With hybrid DFT (HSE06), we obtain for lead hafnium oxide (PbHfO3) [R3c] a calculated least direct gap of 4.17 eV, a calculated band gap with spin-orbit coupling of 3.90 eV, a density of 10.00 g/cm³ and an energy above competing phases of 31 meV/atom. Experiment gives PbHfO3 (perovskite, Pbam) a band gap of 3.4 eV (optical measurement).
Calculations on Ge3Si2O10 [P-6] with DFT (PBE) yield a magnetic moment of 0.00 μB/atom.
With DFT (r2SCAN), we obtain for TiAuGa intermetallic [P6_3/mmc] a formation energy of -0.48 eV/atom.
With DFT (r2SCAN), we obtain for MnGeTe3 [R-3] a density of 5.70 g/cm³, a cohesive energy of 3.05 eV/atom and a states at Fermi level of 0.42 per eV per atom.